Lattice constant c: calculated and measured

SrAl2Si2O8 (P-3). Calculations give 7.607 Å with DFT-r2SCAN and 7.642 Å with DFT-HSE06. Measurements give 7.56 Å (powder XRD).

NaZnSb (P4/nmm). Calculations give 7.427 Å with DFT-r2SCAN, 7.399 Å with DFT-PBEsol and 7.488 Å with DFT-PBE. Measurements give 7.478 Å (tetragonal PbClF (Cu2Sb) type, single crystal, 173 K, single-crystal X-ray diffraction).

hcp Re (P63/mmc). Calculations give 4.445 Å with PBE0, 4.531 Å with BLYP, 4.466 Å with DFT-r2SCAN, 4.526 Å with rVV10 and 4.444 Å with DFT-HSE06. Measurements give 4.46 Å (hexagonal), 4.458 Å (hcp, X-ray diffraction), 4.45 Å and 4.457 Å (hcp).

OsB2 (P63/mmc). Calculations give 7.292 Å with DFT-r2SCAN and 7.301 Å with DFT-PBEsol. Measurements give 7.376 Å (powder X-ray diffraction).

GdAsO4 (I41/amd). Calculations give 6.431 Å with PBE+U and 6.338 Å with DFT-PBEsol. Experiment gives 6.353 Å (zircon) and 6.358 Å (zircon).

PbVO3 (P4mm). Calculations give 4.732 Å with DFT-r2SCAN, 4.672 Å with rev-vdW-DF2 and 4.741 Å with DFT-PBEsol. In the lab it is 4.662 Å (single crystal, single-crystal X-ray diffraction).

W2N3 (P63/mmc). Calculations give 15.37 Å with r2SCAN+rVV10, 15.49 Å with rVV10 and 15.38 Å with r2SCAN+D3(BJ). In the lab it is 15.286 Å.

LaAgOS (P4/nmm). Calculations give 9.102 Å with DFT-PBE, 9.086 Å with DFT-r2SCAN and 8.848 Å with DFT-PBEsol. Experiment gives 9.039 Å (X-ray diffraction) and 9.063 Å (diffraction).

defect chalcopyrite HgAl2Te4. Calculations give 11.8 Å with DFT-PBEsol and 11.89 Å with DFT-r2SCAN. In the lab it is 12.11 Å (defect chalcopyrite, 298 K, structure assignment uncertain), 12.1 Å and 12.09 Å (chalcopyrite type, tetragonal).

LaScSi (I4/mmm). Calculations give 16.14 Å with DFT-r2SCAN, 15.93 Å with DFT-PBEsol and 16.11 Å with DFT-PBE. Measurements give 16.051 Å (300 K, neutron powder diffraction).

GdV6Sn6 (P6/mmm). Calculations give 9.148 Å with DFT-PBEsol. Measurements give 9.18 Å (MgFe6Ge6-type hexagonal, single crystal, 300 K, single-crystal X-ray diffraction) and 9.205 Å (single crystal, single-crystal X-ray diffraction).

Co4Ta2O9 (P-3c1). Calculations give 14.26 Å with PBE+U. Experiment gives 14.174 Å (Nb2Mn4O9 type) and 14.149 Å (powder, 295 K, X-ray diffraction).

D022 VNi3. Calculations give 7.117 Å with DFT-HSE06, 7.214 Å with DFT-PBE, 7.131 Å with DFT-r2SCAN, 7.036 Å with DFT (LDA) and 7.115 Å with PBE0. In the lab it is 7.221 Å.

Zn4InAlO7 (P63/mmc). Calculations give 32.82 Å with DFT-r2SCAN and 33.2 Å with DFT-PBE. In the lab it is 32.72 Å ((1,4)-type).

Cs2HgF4 (I4/mmm). Calculations give 14.3 Å with DFT-PBEsol, 14.57 Å with DFT-HSE06 and 14.03 Å with DFT (LDA). In the lab it is 14.518 Å (single crystal, single-crystal diffraction).

alpha-RbN3 (I4/mcm). Calculations give 7.478 Å with DFT-r2SCAN and 7.607 Å with DFT-HSE06. Measurements give 7.537 Å (tetragonal F5_2) and 7.519 Å (X-ray diffraction).